orthorhombic Ti₆CrSb₂ (titanium chromium antimonide) [Amm2, #38] (+2% axial strain in the [001] direction) was studied in WC, where its density of states within about 0.2 eV of the Fermi level equals 1.073 states/eV per atom.

Within DFT-r2SCAN, CuS [P3m1] is found to have a density of states within about 0.4 eV of the Fermi level of 0.781 states/eV per atom.

Within DFT-PBEsol, orthorhombic Sc₂MnCuGe₄ (scandium manganese copper germanide) [Amm2, #38] is found to have a formation energy of -0.46 eV per atom.

L12 TiPd₃ (biaxial ε_∥ = -1%, (111) plane) was studied in DFT (LDA), where its volume equals 13.9 Å³ per atom. Measurements on unstrained TiPd3 (Pm-3m) find a volume of 13.94 Å³/atom (diffraction).

Within DFT (LDA), monoclinic Cs₂HgSe₂ (cesium mercury selenide) [C2/m, #12] (biaxial ε_∥ = +2.4%, (001) plane) is found to have a computed smallest direct gap of 1.456 eV. Experimentally, Cs2HgSe2 (Pbam) has an optical gap of 3.0 eV (at an unstated temperature, by diffuse reflectance, on a powder).

Within PET-OMat-S (machine-learned potential), tetragonal Y-Sc-Ir compound YSc₄Ir₅ [P4/mmm, #123] (biaxial ε_∥ = +1.6%, (001) plane) is found to have an energy relative to the unstrained cell of 5.134 meV/atom and a mean in-plane stress, positive in tension of 2.783 GPa.

orthorhombic Mn-Fe-Pd-Co compound MnFe₃PdCo₅ [Pmm2, #25] was studied in DFT-PBEsol (remark: doubtful), where its longitudinal speed of sound in a polycrystal equals 5.891 km/s, its transverse speed of sound in a polycrystal equals 3.087 km/s and its elastic Debye temperature equals 461.8 K.

IrPd2Ge4 [P-1] was studied in DFT-r2SCAN, where its computed band gap equals 0.00 eV.

orthorhombic GaAlS₃ (gallium aluminum sulfide) [Cmc2₁, #36] was studied in rev-vdW-DF2, where its onset of strong absorption (10 per μm) equals 3.421 eV, its reflectance at 589 nm equals 23.32 %, its refractive index at 589 nm equals 2.868, its extinction coefficient at 589 nm equals 0.000, its refractive index at 193 nm equals 2.675 and its extinction coefficient at 193 nm equals 2.116.

hexagonal CaHgGe (calcium mercury germanide) [P6₃/mmc, #194] was studied in DFT (LDA), where its formation energy equals -0.56 eV per atom.

Within rVV10, C24H12 [P21/c] (at 3 GPa) is found to have a lowest optical phonon at the zone centre (negative if imaginary) of 56.05 cm⁻¹.

monoclinic MgMnCl₄ (magnesium manganese chloride) [P2/m, #10] was studied in M11, where its computed band gap equals 11.05 eV.

monoclinic La₄MoSbSe₂ [P2/m, #10] was studied in DFT-PBEsol, where its density equals 6.566 g/cm³, its mean distance to the nearest neighbour equals 2.960 Å, its lattice constant a equals 7.650 Å, its lattice constant b equals 4.199 Å, its lattice constant c equals 7.698 Å and its β of the conventional cell equals 107.7 °.

tetragonal Ba₄PbO₅ (barium lead oxide) [I4/m, #87] was studied in BLYP (remark: doubtful), where its hole mass (harmonic mean over directions) equals 0.893 m_e.

trigonal ZrSnS₂Te₂ [P3̄m1, #164] was studied in HSE06+D3(BJ) (remark: doubtful: it includes the strain energy of another functional's geometry), where its formation energy equals -0.78 eV per atom.

monoclinic Ga₂Si₂O₇ [C2/m, #12] was studied in DFT-PBEsol, where its lowest optical phonon at the zone centre (negative if imaginary) equals 44.41 cm⁻¹, its mean electronic relative permittivity equals 3.463 and its long-wavelength refractive index (mean over directions) equals 1.861.

monoclinic NbZnI₄ (niobium zinc iodide) [C2/m, #12] (at the lattice parameters of NbCdI₄) was studied in r²SCAN+D3(BJ), where its computed band gap equals 0.00 eV.

tetragonal U-W compound U₂W [I4/mmm, #139] was studied in HSE03, where its computed band gap equals 0.00 eV.

Within MACE-MPA-0 (machine-learned potential), orthorhombic La₄GePTe₂ [Imma, #74] (Imma-ordered, unlike-pair fraction 46%) is found to have an energy relative to the P2/m order of 3.648 meV/atom.

orthorhombic MgGa₂GeN₄ [Pmm2, #25] (at the lattice parameters of MgGa₂SnN₄) was studied in DFT-r2SCAN, where its elastic Debye temperature equals 611.6 K.

Within DFT-PBEsol, RbCrSe2 [R-3m] is found to have a volume of 23.9 Å³ per atom.

monoclinic Fe-Co-Al compound Fe₂Co₃Al [C2/m, #12] was studied in DFT-r2SCAN, where its computed band gap equals 0.00 eV.

PbMoF6 [R-3] was studied in DFT-r2SCAN (remark: doubtful: it includes the strain energy of another functional's geometry), where its formation energy equals -2.63 eV per atom.

Within DFT-HSE06, tetragonal ordered LuIn₀.₅Ga₀.₅ [P4/mmm, #123] is found to have a formation energy of -0.54 eV per atom.